| Crystal | Space group | System | Theory | Remark | Result | measured |
|---|---|---|---|---|---|---|
| Mg2CuAlS4 | I-42m | on the lattice of Mg2CuAlSe4 | r2SCAN | doubtful | hole effective mass mh* harmonically averaged over directions 5.018 m_e | - |
| ordered Ge₀.₄Si₀.₆ | Imma | - | r2SCAN | - | enthalpy of formation 0.01 eV/atom | - |
| Ti₄C₂AsSe | P6̄m2 | - | r2SCAN+rVV10 | - | enthalpy of formation -1.18 eV/atom | - |
| La₅Y₃Sb₈ (lanthanum yttrium antimonide) | R3̄m | (0001) biaxial strain, ε∥ = +2.25%, ε⊥ = 0 | PET-OMAD-S (machine-learned potential) | - | E_strained − E_unstrained 10.41 meV atom⁻¹; average in-plane normal stress (+ tensile, − compressive) 2.238 GPa | - |
| Ga₃P₂As | Immm | - | LDA | doubtful: it includes the strain energy of another functional's geometry | enthalpy of formation -0.06 eV/atom | - |
| C₅Cl₃MnO₅Sn | P2₁/c | (001)-plane biaxial strain: -1% | HSE06 | - | computed band gap 4.70 eV | - |
| KWOsO₆ (potassium tungsten osmium oxide) | P312 | - | r2SCAN | doubtful: two programs disagree under PBEsol | ⟨d⟩ from the W site to its 6 NNs 1.933 Å | - |
| Ru₆Ga₅P (ruthenium gallium phosphide) | Immm | - | r2SCAN | - | V/N 13.3 Å³ per atom | - |
| RbKGe2H6 | Pm | - | PET-OMat-S (machine-learned potential) | - | K0 10 GPa | - |
| TiCo₂Si₆ (titanium cobalt silicide) | P3̄m1 | (112̄0) biaxial strain, ε∥ = -3%, ε⊥ = 0 | BLYP | - | DOS within ~0.2 eV of EF 0.353 states/eV per atom | - |
| Hf6Bi2As | P-62m | - | rev-vdW-DF2 | doubtful: it includes the strain energy of another functional's geometry | enthalpy of formation -0.29 eV/atom | - |
| ordered AuN₂Te₀.₅Se₀.₅ | P1̄ | ordered P1̄ structure with 67% unlike-atom pairs | r2SCAN+D3(BJ) | - | configurational energy (P1 ordering taken as zero) -2.965 meV atom⁻¹ | - |
| ordered Cd₀.₅Zn₀.₅Se₀.₂₅Te₀.₇₅ | P3m1 | - | r2SCAN | - | computed band gap 0.62 eV | - |
| Mg2ZnBN3 | P63/mmc | - | PBEsol | - | elastic Debye temperature θD 506.6 K | - |
| intermetallic Zr₃TaSn₂ | P3̄m1 | - | PBEsol | - | DOS within ~0.2 eV of EF 0.643 states/eV per atom | - |
| intermetallic Au₂InSn | R3m | - | MACE-MPA-0 (machine-learned potential) | - | lowest zone-center optical phonon frequency (negative if imaginary) 56.86 cm⁻¹ | - |
| Ba₂LuBiO₆ (barium lutetium bismuth oxide) | R3̄ | - | PBEsol | - | computed band gap 1.73 eV | - |
| AuBiOS | Cmme | - | PBEsol | - | V/N 17.9 Å³ per atom | - |
| Zr₄CrAlN₂ (zirconium chromium aluminum nitride) | P6̄m2 | - | vdW-DF-C09 | doubtful | computed band gap 0.00 eV | - |
| 6H-SiC | - | shear strain of +1.5% between the [11̄00] and [112̄0] directions | HLE17 | - | computed band gap 2.76 eV | unstrained SiC (6H, P63mc): band gap = 2.86 eV (298 K, indirect) |
| Ta₂MoSe₄Te₂ | P3m1 | (0001)-plane biaxial strain: +3% | rVV10 | - | V/N 25.8 Å³ per atom | - |
| MgCd2Hg2Te5 | I-4m2 | -2% uniaxial strain along [001] | PET-MAD-S 1.6 (machine-learned potential) | - | E_strained − E_unstrained 0.662 meV atom⁻¹; σ (uniaxial, tension positive) -0.308 GPa | - |
| intermetallic Fe₃In | Pm3̄n | - | PBEsol | - | net magnetization 1.75 μB per atom | - |
| PbSn5S6 | C2/m | - | r2SCAN | - | V/N 24.9 Å³ per atom | - |
| CaPb₂Te₃ (calcium lead telluride) | C2/m | - | PET-MAD-S 1.6 (machine-learned potential) | - | enthalpy of formation -0.97 eV/atom | - |
| SrSi2 | P4332 | - | PET-OMAD-S (machine-learned potential) | - | V/N 22.8 Å³ per atom | volume = 23.26 Å³/atom (diffraction) |
| CrC | I41/amd | - | TASK | - | DOS within ~0.2 eV of EF 0.526 states/eV per atom | - |
| C₁₀H₆Br₂AgI₄N₂ | P1̄ | at 3 GPa | r2SCAN+D3(BJ) | - | distance from bromine to the furthest atom in its first coordination sphere 2.642 Å; volume strain εV -15.04 % | - |
| intermetallic TiTaMo₅ | Fmm2 | - | HSE06 | - | enthalpy of formation -0.04 eV/atom | - |
| Sr₃Ca₃HfO₈ (strontium calcium hafnium oxide) | C2/m | +1% uniaxial deformation along [001] | HSE06 | - | computed band gap 5.43 eV | - |
| Kr | Fm-3m | - | r2SCAN+D3(BJ) | - | electron effective mass m* 0.47 m_e | Kr (solid, Fm-3m): electron mass = 0.5 m_e (from Wannier series of methyl iodide impurity, impurity absorption spectra) |
| PtZr₃Se₆Te₂ | P3m1 | at 4.5 GPa | vdW-DF-cx | - | DOS within ~0.4 eV of EF 0.283 states/eV per atom | - |